| formula | space group | system | method | remark | calculated bandgap energy [eV] | measured |
|---|---|---|---|---|---|---|
| PbZn2S2Se | No. 119 | at the lattice parameters of CdZn2S2Se | DFT-PBEsol | - | 0.77 | - |
| AlWMoNi | No. 216 | - | DFT (LDA) | - | 0.00 | - |
| NbGa2 | P6/mmm | - | MS2 | - | 0.00 | - |
| GeSi3 | Fmm2 | - | GFN1-xTB (tight binding) | doubtful: the gap is so narrow that the bands may be crossed or inverted | 0.04 | - |
| Sc2AlN3 | P-3m1 | - | GW (G0W0@PBEsol) | - | 1.39 | - |
| 3C-SiC | - | [001] axis strained uniaxially by -1% | DFT-PBE | - | 1.24 | unstrained SiC (3C, F-43m): band gap = 2.2 eV (298 K) |
| CaC2 | No. 139 | under 15 GPa | HSE06@PBE | - | 1.57 | - |
| KNa2Sb | No. 225 | under 3 GPa | GW (G0W0@PBE) | - | 2.26 | KNa2Sb (cubic, Fm-3m): band gap = 1.0 eV (p-type photocathode) |
| Ag | - | - | RPBE | - | 0.00 | band gap = 0 eV (a metal, no gap) |
| zinc-blende ZnS | F-43m | - | B3LYP | - | 3.63 | band gap = 3.6 eV (sphalerite, at Γ) |
| ScAlN2 | No. 156 | at the lattice parameters of ScGaN2 | DFT-HSE06 | - | 4.40 | - |
| Hf2CO | R3m | on the lattice of Hf2CN | DFT-r2SCAN | - | 0.00 | - |
| LiIS3 | No. 173 | - | DFT-r2SCAN | - | 2.01 | - |
| Sc4Cu3Au | No. 229 | - | LDA+SOC | - | 0.00 | - |
| YGa2 | No. 191 | under 4 GPa | r2SCAN+SOC | - | 0.00 | YGa2 (C32, P6/mmm) at ambient pressure: band gap = 0 eV (a metal, no gap) |
| GeSiO4 | No. 88 | at the lattice parameters of ZrSiO4 | DFT-PBEsol | - | 0.99 | - |
| rhombohedral perovskite LaAlO3 | - | - | DFT-r2SCAN | - | 4.56 | band gap = 5.6 eV (perovskite) |
| AgBr | No. 216 | - | rSCAN | - | 1.47 | AgBr (Fm-3m): band gap = 2.5 eV (powder, UV-vis diffuse reflectance) |
| Li2CuAs | No. 194 | - | DFT-PBEsol | - | 0.00 | - |
| B1 LiBr | - | - | r2SCANh | - | 6.69 | band gap = 7.95 eV (NaCl structure) |
| ScGaN2 | No. 156 | (0001)-plane biaxial strain: +3% | GLLB-SC | - | 2.72 | - |
| wurtzite GaN | P63mc | -2.25% biaxial strain in the (0001) plane, other dimensions held | DFT (LDA) | - | 2.37 | unstrained GaN (P63mc): band gap = 3.36 eV (300 K, direct) |
| WC-type ZrTe | - | [0001] axis strained uniaxially by +1.2% | DFT-PBE | - | 0.00 | - |
| hexagonal La2O3 | No. 164 | (0001)-plane biaxial strain: +1.2% | DFT-PBEsol | - | 3.66 | unstrained La2O3 (P-3m1): band gap = 6.0 eV (indirect, approximate) |
| MgZnO2 | No. 156 | - | DFT-r2SCAN | - | 2.31 | Mg0.5Zn0.5O (alloy): band gap = 4.5 eV (film) |
| Mg2ZnO3 | I4/mmm | - | HSE06@PBE | - | 4.31 | - |
| tetragonal BaO2 | I4/mmm | +2.4% biaxial strain in the (001) plane | DFT-PBEsol | - | 2.01 | - |
| perovskite KZnF3 | Pm-3m | - | DFT-r2SCAN | - | 4.56 | - |
| Ti2TaC2N | No. 164 | - | optB88-vdW | - | 0.00 | - |
| rock-salt CaS | Fm-3m | - | HSE06@PBE | - | 3.49 | band gap = 4.41 eV |
| zincblende CdSe | - | under 3 GPa | DFT-PBEsol | - | 0.57 | CdSe (zincblende, F-43m) at ambient pressure: band gap = 1.7 eV (300 K) |
| alpha-quartz SiO2 | P3121 | - | HSE06@PBE | - | 7.67 | band gap = 8.9 eV (α-quartz) |